orthorhombic Hg3MgSe3Te (No. 38) / PBEsol / volume: 29.7 Å³ per atom
high-pressure clinoenstatite (MgO3Si) (No. 15), +2% isotropic strain within the (100) plane / PET-MAD-S 1.6 (machine-learned potential) / volume: 10.4 Å³ per atom [expt.: unstrained MgO3Si (Pbca): volume 10.39 Å³/atom (diffraction)]
Kr (Im-3m) / r²SCAN (remark: doubtful: it includes the strain energy of another functional's geometry) / energy relative to the fcc structure: 3.87 meV/atom
trigonal As2Au2BaPb (No. 164), in the unit cell of BaCaAu2As2 / HSE12s / calculated band gap: 0.00 eV